| Crystal | Symmetry | Case | Method | Result | observed |
|---|---|---|---|---|---|
| α-TiO | C2/m, #12 | - | GGA-PBEsol | length of lattice vector a 9.217 Å; b 4.126 Å; lattice parameter c 5.765 Å; ρ 5.068 g/cm³; average nearest-neighbor distance ⟨dNN⟩ 2.021 Å; conventional-cell β 107.4 deg | a = 9.34 Å (diffraction, on the paper's own axes), density 4.93 g/cm³ (α, monoclinic, theoretical density) |
| Ti₂CN | R3̄m, #166 | +1.5% biaxial strain parallel to (0001) | LDA | length of lattice vector a 3.025 Å; lattice parameter c 14.51 Å; ρ 5.276 g/cm³; average nearest-neighbor distance ⟨dNN⟩ 2.123 Å; shortest N–X distance (X in the first shell) 2.126 Å; maximum first-shell N–neighbour separation r_max 2.126 Å | - |
| Mo₂S₂SeTe | P3m1, #156 | -2% uniaxial deformation along [0001] | PBE+D3(BJ) | length of lattice vector a 3.265 Å; lattice parameter c 12.38 Å; ρ 6.719 g/cm³; average nearest-neighbor distance ⟨dNN⟩ 2.498 Å; shortest Mo–X distance (X in the first shell) 2.424 Å; maximum first-shell Mo–neighbour separation r_max 2.693 Å | - |
| Pd₂CoMn | Pmmm, #47 | -0.5% uniaxial deformation along [001] | GGA-PBE | length of lattice vector a 2.767 Å; b 3.743 Å; lattice parameter c 5.435 Å; ρ 9.638 g/cm³; average nearest-neighbor distance ⟨dNN⟩ 2.676 Å; shortest Mn–X distance (X in the first shell) 2.710 Å | - |